Calculated properties

A neutral Se-on-S antisite (site 1 of 2) in Cd8S3Se3Te2 (Pm) (32-atom cell) was studied in hybrid DFT (HSE06), where its calculated widest gap near the Fermi level equals 1.306 eV and its calculated gap between filled and empty levels equals 1.306 eV.

Measurements on In2Ba2O5 (Ima2) find an optical gap of 2.94 eV (at an unstated temperature, by diffuse reflectance spectroscopy, on a polycrystal). A Pb-for-In substitution (6-fold site) in brownmillerite In2Ba2O5 (1/8 substitution) was studied in hybrid DFT (HSE06) (remark: doubtful: the moment doesn't fit the electron count, so bands are partly filled on this k-mesh), where its calculated widest gap near the Fermi level equals 0.886 eV, its calculated gap between filled and empty levels equals 0.000 eV, its net spin moment of the cell equals 0.750 μB and its largest spin moment on one atom equals 0.146 μB.

trigonal lithium ruthenium fluoride LiRuF6 (P312, trigonal) was studied in hybrid DFT (HSE06), where its calculated widest gap near the Fermi level equals 3.427 eV, its calculated gap between filled and empty levels equals 3.427 eV and its largest spin moment on one atom equals 2.280 μB.

Within DFT (r2SCAN), neutral In on the Ga site (5-fold site) in monoclinic scandium indium gallium nitride Sc3In3Ga2N8 (Cm, monoclinic) (48-site supercell) is found to have a calculated widest gap near the Fermi level of 1.687 eV and a calculated gap between filled and empty levels of 1.687 eV.

When undoped InGaZnO4 (R-3m) is measured, the band gap is 3.5 eV (single crystal). Within Hartree-Fock, a Si-for-O substitution (next to 3 Ga) in rhombohedral indium gallium zinc oxide InGaZnO4 (R3m, rhombohedral) (1/28 substitution) (remark: doubtful: the cell isn't fully relaxed) is found to have a calculated widest gap near the Fermi level of 8.429 eV and a calculated gap between filled and empty levels of 8.429 eV.

Experiment gives undoped MgGeO3 (Pbca) an optical gap of 5.68 eV (polycrystal, 295 K, diffuse reflectance). An Au-for-Ge substitution in CaIrO3-type MgGeO3 (1/6 substitution) was studied in hybrid DFT (HSE06), where its calculated widest gap near the Fermi level equals 1.303 eV, its calculated gap between filled and empty levels equals 1.303 eV, its net spin moment of the cell equals 1 μB and its largest spin moment on one atom equals 0.402 μB.

tetragonal Si7C (I-42m, tetragonal) was studied in DD-RSH-CAM, where its calculated widest gap near the Fermi level equals 0.852 eV and its calculated gap between filled and empty levels equals 0.852 eV.

Within hybrid DFT (HSE06), a neutral missing In atom (site 2 of 4) in rhombohedral Al3In4P6As (R3m, rhombohedral) (42-site supercell) (remark: doubtful: the moment doesn't fit the electron count, so bands are partly filled on this k-mesh) is found to have a calculated widest gap near the Fermi level of 0.815 eV, a calculated gap between filled and empty levels of 0.000 eV, a net spin moment of the cell of 1.5 μB and a largest spin moment on one atom of 0.292 μB.

Within DD-r2SCANH+SOC, a neutral missing O atom (site 7 of 8) in monoclinic Sn2HfGeO8 (Cm, monoclinic) (36-site supercell) is found to have a calculated widest gap near the Fermi level of 3.697 eV and a calculated gap between filled and empty levels of 3.697 eV.

A Si-for-B substitution (site 2 of 2) in tetragonal Al2B3N5 (I-4m2, tetragonal) (6.67% Si substitution) was studied in hybrid DFT (HSE06), where its calculated widest gap near the Fermi level equals 3.574 eV and its calculated gap between filled and empty levels equals 0.000 eV.

tetragonal AgBaTeF (P4/nmm, tetragonal) was studied in WC, where its calculated widest gap near the Fermi level equals 1.522 eV and its calculated gap between filled and empty levels equals 1.522 eV.

A neutral missing Br atom (next to 2 K, 3 Rb and 1 Tl) in monoclinic rubidium potassium thallium bromide Rb2KTlBr4 (P2/m, monoclinic) (32-site supercell) was studied in DFT (LDA), where its calculated widest gap near the Fermi level equals 3.010 eV and its calculated gap between filled and empty levels equals 0.127 eV.